MgSn2 in Immm by GGA-PBE -> E_f -0.04 eV/atom
CsRbAu2 in P4/mmm, no. 123 by r2SCAN+rVV10 -> E_f -0.28 eV/atom
Ta3W3Ge2 in R32, no. 155 by r²SCAN -> E_f -0.11 eV/atom
TaIrP in Pnma, no. 62 by r²SCAN -> E_f -0.70 eV/atom
CsKLu2O4 in P2/m, no. 10 by r2SCAN+rVV10 -> E_f -2.99 eV/atom
Sm4Mn2FeB6 in R-3m, no. 166 by r²SCAN -> E_f -0.35 eV/atom
Fe3GaO6 in Ima2, no. 46 by r2SCAN+U -> E_f -1.75 eV/atom
Ba2Rh3In in P6_3/mmc, no. 194 by r²SCAN -> E_f -0.28 eV/atom
Hf3Ni4Si4 in Immm, no. 71 by GGA-PBE -> E_f -0.85 eV/atom
nickel diphosphide (NiP2) in P2_1/c, no. 14 by GGA-PBE -> E_f -0.41 eV/atom; vs measured: NiP2 (C2/c): formation enthalpy = -129 kJ/mol (powder, thermochemical tables)
CrVMoO7 in P-1, no. 2 by r²SCAN -> E_f -2.33 eV/atom
Ti2CO2 in R-3m, no. 166 by r2SCAN+rVV10 -> E_f -2.29 eV/atom
β-NaFeO2-type zinc germanium dinitride by r2SCANh -> E_f -0.35 eV/atom
CeOF2 in Pnma by r²SCAN -> E_f -3.86 eV/atom
K2TiSiO5 in C2/m, no. 12 by r²SCAN -> E_f -2.79 eV/atom
SrCa2ThS4 in P6_3/mmc, no. 194 by r2SCAN+rVV10 -> E_f -2.33 eV/atom